DFT results

CrO<sub>2</sub> [Pbcn, no. 60] was studied in r²SCAN+U, where its average volume per atom equals 9.4 Å³ per atom. Experimentally, CrO2 (P42/mnm) has a volume of 9.50 Å³/atom (diffraction). Within r²SCAN+rVV10, W<sub>2</sub>VB<sub>6</sub> [R-3m, no. 166] is found to have a density of 10.16 g/cc, an E<sub>hull</sub> (compound itself excluded from the hull) of 8 meV/atom, an energy of cohesion of 7.12 eV/atom and a DOS at E<sub>F</sub> of 0.27 per eV per atom. Within DFT (r2SCAN), Nb4WSi3 [I4/mcm] is found to have an E<sub>f</sub> of -0.63 eV/atom. The (101) surface of LiFe2GaRh2O8 [P212121] was studied in r²SCAN+U, where its surface energy per unit area equals 1.71 J/m². Within a learned potential, on a structure that the potential relaxed and DFT didn't, Re<sub>3</sub>C [R-3m, no. 166] is found to have a MLIP-relaxed volume (no DFT relaxation) of 12.38 Å³ per atom, a MLIP formation energy (MLIP-relaxed structure, no DFT relaxation) of 0.355 eV/atom and a machine-learned force field energy above the hull of competing phases (MLFF-optimised geometry, not optimised by DFT) of 389 meV/atom. Within hybrid DFT (HSE06), ZnBa<sub>2</sub>As<sub>2</sub> [Ibam, no. 72] (temperature: 300) is found to have a largest principal value of the lattice thermal conductivity tensor at 300 K (HSE06, phonon BTE) of 1.56 W m-1 K-1, a mean phonon thermal conductivity κ<sub>ph</sub> at 300 K for isotopically pure material (Boltzmann transport, HSE06) of 1.27 W m-1 K-1, a relative contribution of four-phonon processes to the scattering of heat-carrying modes at 300 K, from the Boltzmann transport equation with HSE06 of 6.4 %, a thermal-conductivity-weighted median phonon mean free path at 300 K from HSE06 BTE calculations of 19.0 nm, a HSE06 lattice thermal conductivity in the a direction at 300 K from the phonon BTE of 1.01 W m-1 K-1 and a lattice thermal conductivity κ<sub>b</sub> at 300 K from HSE06 BTE calculations of 1.23 W m-1 K-1. Within r²SCAN+DMFT at 600 K with a fixed double counting, Ni<sub>3</sub>Co [P-6m2, no. 187] (double counting: fixed, bands: r2scan, kelvin: 600) is found to have a sensitivity of the electrical resistivity to a factor-of-ten decrease in the assumed scattering rate of 39 %, a thermoelectric power factor S²σ of the paramagnetic phase at 600 K from DMFT of 0.0 μW/(cm K²) and a κ<sub>e</sub>(600 K) from paramagnetic DMFT of 42.8 W m-1 K-1. GaIrSi [Cmce, no. 64] was studied in DFT (r2SCAN), where its shear modulus G equals 100 GPa and its modulus of elasticity equals 252 GPa. Within DFT (r2SCAN), CuLiSi [Pnma, no. 62] is found to have a minimum principal-axis plasma energy ħω_p,min of 3.96 eV, a second-highest principal plasma energy divided by the highest of 0.87, a flat-surface solar absorptance of 31 %, a visible light transmission (VLT) at 10 nm film thickness of 25 %, a LSPR quality factor −ε′/ε″ (λ = 532 nm) of 0.89 and a power reflection coefficient at 532 nm of 70 %. AlN [F-43m, no. 216] was studied in G0W0@r²SCAN, where its theoretical spin-orbit-corrected G0W0 minimum direct gap equals 6.33 eV and its theoretical ΔE<sub>g</sub> (direct minus fundamental, SOC-corrected G0W0) equals 0.98 eV. The (10-10) surface of SiC [P6<sub>3</sub>/mmc, no. 194] was studied in DFT (r2SCAN), where its surface energy per unit area equals 2.49 J/m². Experimentally, SiC (hexagonal, P63mc) has a mean surface energy of 3 J/m². Within DFT (r2SCAN), the (310) surface of Th<sub>3</sub>As<sub>4</sub> [I-43d, no. 220] (remark: may be polar) is found to have a surface energy per unit area of 1.22 J/m². Within DFT (r2SCAN), SnBaSeS<sub>2</sub> [Pnma, no. 62] (carriers: electrons, per-atom: 0.1) is found to have a SC transition temperature (r2SCAN, electron-doped, 0.1 e⁻/atom) of 5.1 K, an anisotropic T<sub>c</sub> at a doping of 0.1 electrons per atom (r2SCAN) of 5.4 K, an electron-phonon coupling strength calculated with r2SCAN for 0.1 added electrons per atom of 0.71 and an Allen-Dynes logarithmic average frequency ω<sub>ln</sub> for n-type doping of 0.1 carriers per atom, calculated with r2SCAN of 12.7 meV. Within r²SCAN+rVV10, GeTe [R-3m] is found to have a shear modulus G of 21 GPa and a modulus of elasticity of 50 GPa. Measurements on GeTe (R3m) find a shear modulus of 23.4 GPa (ultrasonic pulse-echo time of flight) and a Young's modulus of 50.9 GPa (resonant ultrasound spectroscopy at room temperature). Within DFT (PBEsol), ScZn2 [P63/mmc] is found to have a density of 6.02 g/cc and a DOS at E<sub>F</sub> of 0.95 per eV per atom. Within hybrid DFT (HSE06), Mg<sub>8</sub>Ca<sub>3</sub>NaP<sub>7</sub>S [P3m1, no. 156] is found to have a theoretical electronic band gap of 0.95 eV.